## Cd2ZnS2Se (space group I-4m2)
DFT (r2SCAN) results
calculated band-gap energy: 1.49 eV

## Bi2YO4Cl (space group P4/mmm), +1.5% biaxial strain in the (110) plane
PBE0@PBE results
calculated band-gap energy: 3.07 eV
observed: Bi2YO4Cl (P4/mmm): optical gap 2.5 eV (from a Tauc plot that assumes an indirect gap, at an unstated temperature, by diffuse reflectance, on a powder)